compound	symmetry	case	method	remark	calculated band-gap energy [eV]	experiment
KBrCl₂	R3̄m, No. 166	applied [11̄00]–[0001] shear of +4.5%	DFT-HSE06	-	3.78	-
w-BN	P6₃mc, No. 186	-	DD-RSH-CAM	-	7.58	BN (hexagonal, P63/mmc): band gap 6.4 eV (approximate)
TiHfIr₂	P4/mmm, No. 123	-	MS1	-	0.00	-
AlBN₂	Pm, No. 6	+0.75% isotropic strain within the (100) plane	HSEsol	-	2.54	-
InAl3P2Sb2	R3m	-	HSE12s	-	1.16	-
Cu₂AgNi₃O₆	C2/m, No. 12	-	DFT-HSE06	doubtful	0.00	-
KSnS3	P-1	-4.5% biaxial strain in the (001) plane	DFT-r2SCAN	-	1.65	-
chalcopyrite ZnGeP₂	I4̄2d, No. 122	applied [100]–[001] shear of +3.38%	PBEsol+D3(BJ)	-	0.89	unstrained ZnGeP2 (I-42d): band gap 2.2 eV
Ge	-	-	OFR2	doubtful: the gap is so narrow that the bands may be crossed or inverted	0.12	-
Ga₆AlP₅As₂	R3m, No. 160	cell parameters taken from In₆AlP₅As₂	DFT-HSE06	-	0.63	-
Ba2SiS2Se2	P21/m	-	DD-RSH-CAM	-	4.40	-
WN2	P-6m2	+2.4% biaxial strain in the (10-10) plane, other dimensions held	DFT-PBEsol	-	0.86	-
AlB₂N₂P	I4̄m2, No. 119	-	DFT-r2SCAN	-	1.43	-
CoPt₈	I4/mmm, No. 139	+0.75% isotropic strain within the (001) plane	DFT-PBEsol	-	0.00	-
hcp V	-	-	DFT-PBEsol	-	0.00	V (phase not stated): band gap 0 eV (metallic, no gap)
GaAl₂P₂Sb	I4̄m2, No. 119	+3% isotropic strain within the (001) plane	DD-r²SCANH	-	1.62	-
K₂PbO₃	Cmc2₁, No. 36	-	TPSSh	-	2.44	-
AuCuGa2O4	P-6m2	on the lattice of AgCuGa2O4	mBEEF	-	0.39	-
SnO	Fm-3m	-	r²SCAN+rVV10	-	0.00	SnO (P4/nmm): band gap 0.7 eV (indirect, optical absorption)
Te	Pm3̄m, No. 221	at a pressure of 1.5 GPa	DFT-PBEsol	-	0.00	Te (P3221) at ambient pressure: band gap 0.32 eV
rock-salt SnTe	Fm-3m	+3% uniaxial strain along [110], other dimensions held	HISS+SOC	-	0.00	unstrained SnTe (Fm-3m): band gap 0.3 eV (0 K)
Ge₂Sn₄SiC	Amm2, No. 38	uniaxially strained by +1.6% along [100]	HISS	-	0.00	-
Ge4SF6	R3	at 6 GPa	DFT (LDA)	-	2.28	-
Rb2AsOF5	I4mm	+1% biaxial strain in the (110) plane, other dimensions held	DFT-HSE06	-	5.47	-
GaInS₂	R3m, No. 160	-	DFT-HSE06	-	1.17	-
BaLaAuO₄	I4mm, No. 107	cell parameters taken from BaLaCuO₄	DFT-PBEsol	-	0.00	-
GaAl₅P₃As₃	Pmm2, No. 25	-	mTASK	-	2.22	-
Pt2Cu3Ni3	Fmmm	-	HSEsol	-	0.00	-
Ag2CrInO4	C2/m	-	DFT-HSE06	not the ground state	2.18	-
K₂PbSe₂O₈	R3̄m, No. 166	-	RS-DDH	-	6.71	-
Pt₆AuSb	Fm3̄m, No. 225	-	WC	-	0.00	-
CoRh₂Pt	I4̄m2, No. 119	cell parameters taken from RuRh₂Pt	HSEsol	-	0.00	-